| Compound | Space group | Case | Method | Result | lab value |
|---|---|---|---|---|---|
| MgAg | R-3m | -3% biaxial strain in the (0001) plane | r2SCAN+D4 | average volume per atom 17.5 Å3/atom | unstrained MgAg (Pm-3m): volume = 18.00 Å³/atom (diffraction) |
| GeSi7 | R3, No. 146 | +2.4% isotropic strain within the (0001) plane | DFT (PBE) | average DOS within approximately ±0.2 eV of the Fermi level 0.098 states/eV per atom | - |